Simulation summary

| Crystal | Space group | Functional | Remark | Compression modulus [GPa] | experimental value |
|---|---|---|---|---|---|
| CaBi2SiO6 | No. 146 | SevenNet-l3i5 (machine-learned potential) | - | 94 | - |
| Mg6FeCoC8 | No. 2 | PET-OMat-S (machine-learned potential) | - | 74 | - |
| Nb5W2 | No. 166 | r²SCAN | - | 208 | - |
| copper manganese tin sulfide | No. 42 | SevenNet-0+D3(BJ) (machine-learned potential) | - | 63 | - |
| L12 Cu3Ag | Pm-3m | PET-OMat-S (machine-learned potential) | - | 123 | - |
| Pt2Co3Si4 | No. 156 | PET-OMat-S (machine-learned potential) | - | 171 | - |
| LiScSe2 | No. 156 | r²SCAN | - | 46 | - |
| Na3InCl6 | No. 148 | PET-OMAD-S+D3(BJ) (machine-learned potential) | - | 26 | - |
| TaRhAl5 | P4/mmm | SOGGA | - | 139 | - |
| Cu9InSn2 | P4/mmm | PET-OMat-S (machine-learned potential) | - | 103 | - |
| Co5PtCu | I4mm | EAM (force field) | - | 171 | - |
| Ni2Co3In3 | No. 189 | PET-OMat-S (machine-learned potential) | - | 109 | - |
| Nb3CrAl2C2 | P3m1 | SevenNet-0 (machine-learned potential) | - | 172 | - |
| Sc5AlGaN7 | No. 160 | PET-OMat-S (machine-learned potential) | - | 196 | - |
| ScPd6In2 | P-62m | GGA-PBEsol | - | 148 | - |
| Ba2SnTe3 | P-3m1 | PET-OMat-S (machine-learned potential) | - | 31 | - |
| Pd3Cu3Ga2 | No. 47 | r²SCAN | - | 166 | - |
| Al4B2N4AsP | No. 8 | GGA-PBEsol | - | 175 | - |
| germanium disulfide-II | - | SOGGA | - | 22 | GeS2 (amorphous): bulk modulus = 13.5 GPa |
| MnIr4Ge6 | No. 121 | r²SCAN | not the ground state | 169 | - |
| CrB-type YGe | Cmcm | HISS | - | 88 | - |
| ordered SrMg0.25Zn0.75Ge | No. 12 | PET-OMat-S (machine-learned potential) | - | 38 | - |
| AlB2-type NbB2 | P6/mmm | optB88-vdW | - | 283 | - |
| Sc2AuIn | No. 123 | HSE | - | 86 | - |
| IrPt | No. 166 | GGA-PBEsol | - | 339 | Ir0.5Pt0.5 (fcc solid solution, Fm-3m): bulk modulus = 321 GPa (300 K, synchrotron XRD in diamond anvil cell) |
| indium monosulfide | No. 164 | PBEsol+D3 | - | 35 | - |
| HfIrCuIn | F-43m | PET-OMat-S (machine-learned potential) | - | 158 | - |
| BaAgSeF | No. 129 | GGA-PBEsol | - | 56 | - |
| MgHfPtZn | No. 131 | HSE | - | 128 | - |
| Ir8Ni | I4/mmm | GFN1-xTB (tight binding) | - | 166 | - |
| HfTa2NbC3 | No. 160 | SevenNet-l3i5 (machine-learned potential) | - | 239 | - |
| Ta4Fe2NiPtSn4 | I-4 | r²SCAN | - | 177 | - |